{"formula": "cubic TaAgO3", "case": "+1.5% biaxial strain in the (001) plane", "xc": "PBEsol", "volume [Å³/atom]": 13, "experiment": "unstrained TaAgO3 (R3c): volume = 12.10 Å³/atom (diffraction)"}
{"formula": "WMoO6 (tungsten molybdenum oxide)", "sg": "P4mm", "xc": "HSE06@PBE", "theoretical smallest direct gap [eV]": 1.819}